First-principles data

Q: What does GFN1-xTB (tight binding) give for GeSn6C (P3m1, No. 156) (ε_biax = -1.2% in the (0001) plane)?
A: The energy difference ΔE with respect to the unstrained lattice is 1.839 meV atom⁻¹ and the mean in-plane stress σ∥ (positive = tensile) is -0.852 GPa.

Task: estimate the SevenNet-0+D3(BJ) (machine-learned potential) result for molybdenum oxytetrachloride (I4, No. 79) (remark: doubtful).
Answer: volume 22.3 Å³/atom

Task: estimate the r²SCAN result for AgAl2S3I (Cm).
Answer: lowest Γ-point phonon frequency excluding acoustic modes (imaginary reported as negative) 29.30 cm-1, average ε∞ 4.723 and directionally averaged long-wavelength refractive index 2.173

Q: What does rSCAN give for MgHg3S2Se2 (Cmm2, No. 35) (remark: doubtful: it includes the strain energy of another functional's geometry)?
A: The heat of formation is -0.55 eV atom⁻¹.

Q: What does rVV10 give for Sr3PbO4 (I4mm) (remark: doubtful: the cell and its end members may not have kept one structure)?
A: The E_mix (ref. PbO and SrO, both P4/nmm) is -12.49 meV atom⁻¹.

Q: What does HSE give for Mo4C2SiGe (P-6m2, No. 187)?
A: The D(E) averaged from about 0.2 eV below to about 0.2 eV above EF is 0.449 states/eV per atom, the Hill shear modulus is 83.56 GPa, the Young's modulus (Voigt–Reuss–Hill average) is 225.1 GPa, the C11 is 339.3 GPa, the C12 is 174.2 GPa and the C13 is 208.1 GPa.

Q: What does PET-OMAD-S (machine-learned potential) give for Sn3AlRu4 (Im-3m, No. 229)?
A: The volume is 15.5 Å³/atom.

Task: estimate the MACE-MPA-0 (machine-learned potential) result for AlAuPdMg2 (C2/c, No. 15).
Answer: K0 81 GPa

Task: estimate the r²SCAN result for 2H-copper aluminum oxide (ε_biax = -2% in the (11-20) plane).
Answer: energy difference ΔE with respect to the unstrained lattice 13.66 meV atom⁻¹ and mean in-plane stress σ∥ (positive = tensile) -11.06 GPa

Q: What does r²SCAN give for LiNaSe (P42/mmc, No. 131)?
A: The directionally averaged hole effective mass (harmonic mean) is 0.787 m0.

Q: What does r²SCAN give for NaIrSe2 (R-3m)?
A: The average electron effective mass is 0.31 m0.

Task: estimate the GGA-PBEsol result for HfW2SiC4 (P3m1).
Answer: D(E) averaged from about 0.2 eV below to about 0.2 eV above EF 0.228 states/eV per atom, Hill shear modulus 48.57 GPa, Young's modulus (Voigt–Reuss–Hill average) 135.5 GPa, C11 294.1 GPa, C12 178.5 GPa and C13 181.2 GPa

Q: What does GFN1-xTB (tight binding) give for open-framework Si (Si24) (Cmcm) (+1.6% uniaxial strain along [010], other dimensions held) (remark: without LO-TO splitting)?
A: The ω_max(Γ) is 456 cm-1.
When unstrained Si (diamond, Fd-3m) is measured, the highest zone-centre phonon is 519.5 cm⁻¹ (Raman).

Q: What does Tersoff (force field) give for gallium arsenide (ε_[111] = +1.2%, uniaxial)?
A: The volume is 22.7 Å³/atom.
Experimentally, unstrained GaAs (F-43m) has a volume of 22.59 Å³/atom (diffraction).

Q: What does MACE-MPA-0+D3(BJ) (machine-learned potential) give for rhombohedral antimony telluride (R-3m, No. 166) (shear strain of +2.4% between the [1-100] and [11-20] directions)?
A: The lowest Γ-point phonon frequency excluding acoustic modes (imaginary reported as negative) is 54.79 cm-1.

Task: estimate the r²SCAN result for CaF2 (Fm-3m) (+1% biaxial strain in the (110) plane).
Answer: energy difference ΔE with respect to the unstrained lattice 1.264 meV atom⁻¹ and mean in-plane stress σ∥ (positive = tensile) 1.488 GPa

Q: What does r²SCAN give for theta-tantalum nitride (P-6m2, No. 187) (ε_biax = +0.75% in the (10-10) plane) (remark: without LO-TO splitting)?
A: The ω_max(Γ) is 530 cm-1.

Task: estimate the DFT-LDA result for RbAsS2 (Cc, No. 9) (ε_biax = +1% in the (010) plane).
Answer: energy difference ΔE with respect to the unstrained lattice 0.911 meV atom⁻¹ and mean in-plane stress σ∥ (positive = tensile) 0.486 GPa

Task: estimate the r²SCAN result for TaHf3N4 (P-6m2, No. 187).
Answer: heat of formation -1.69 eV atom⁻¹

Q: What does optB86b-vdW give for Al5GaPAs5 (P3m1, No. 156)?
A: The directionally averaged hole effective mass (harmonic mean) is 0.257 m0.

Q: What does GGA-PBEsol give for Au4Ca2Ba2AsP3 (Cm, No. 8)?
A: The polycrystalline transverse sound velocity is 2.182 km/s and the Debye characteristic temperature from elastic data is 255.0 K.

Q: What does evGW@r2SCAN give for LiNbO3-type magnesium titanate?
A: The calculated electronic band gap is 6.68 eV.
In experiments on MgTiO3 (geikielite, R-3), the band gap is 3.7 eV.

Task: estimate the PET-MAD-S 1.6 (machine-learned potential) result for AlIn5As3P3 (P3m1, No. 156).
Answer: Hill shear modulus 29.02 GPa, Young's modulus (Voigt–Reuss–Hill average) 75.37 GPa, C11 105.6 GPa, C12 43.33 GPa, C13 35.89 GPa and C33 120.0 GPa

Q: What does GGA-PBEsol give for CuPN2 (I-42d)?
A: The lowest Γ-point phonon frequency excluding acoustic modes (imaginary reported as negative) is 118.8 cm-1, the average lattice thermal conductivity at 300 K is 16.12 W/mK, the κ_lat ⊥ c at 300 K is 14.73 W/mK, the lattice thermal conductivity parallel to c (300 K) is 18.90 W/mK and the lattice thermal conductivity (κxx + κyy + κzz)/3 at 300 K with one isotope per element is 16.20 W/mK.

Task: estimate the B3LYP result for PbSnCa6NF (F-43m, No. 216).
Answer: calculated electronic band gap 1.07 eV

Task: estimate the HISS result for Pb4Mg2TeSSe4 (C2/m, No. 12).
Answer: calculated min. direct gap 1.090 eV and directionally averaged hole effective mass (harmonic mean) 0.205 m0

Q: What does PBEsol on HSE06 bands+SOC give for ZrCaN2 (R-3m, No. 166) (remark: doubtful)?
A: The one-third of the trace of the electron mobility tensor at 300 K is 315.5 cm²/(V s), the basal-plane component of the electron mobility tensor at 300 K is 322.9 cm²/(V s), the μe along c at 300 K is 300.6 cm²/(V s), the Tr(μh)/3 at T = 300 K is 158.7 cm²/(V s), the hole mobility in the ab plane at 300 K is 189.7 cm²/(V s) and the 300 K hole mobility along the crystallographic c axis is 96.76 cm²/(V s).

Q: What does r2SCAN+rVV10 give for ordered Mo0.75W0.25S3 (P4, No. 75) (remark: doubtful: it includes the strain energy of another functional's geometry)?
A: The E_mix (ref. WS3 and MoS3, both P4/ncc) is -0.142 meV atom⁻¹.

Q: What does HSE give for strontium carbonate (R3m, No. 160) (ε_[0001] = +1.5%, uniaxial)?
A: The volume is 13.3 Å³/atom.
When unstrained SrCO3 (Pnma) is measured, the volume is 12.95 Å³/atom (diffraction).

Task: estimate the BLYP result for NiPtCo4 (P6/mmm, No. 191) (at a pressure of 9 GPa).
Answer: net spin moment 1.31 μ_B/atom

Q: What does r2SCAN+D3(BJ) give for ordered In0.5Al0.5P (P-4m2, No. 115) (at a pressure of 1.5 GPa)?
A: The calculated electronic band gap is 1.72 eV.
Measurements on In0.5Al0.5P (alloy, F-43m) find a smallest direct gap of 2.69 eV (film, 5 K).

Q: What does DFT-LDA give for AlCoB (P4/nmm)?
A: The heat of formation is -0.31 eV atom⁻¹.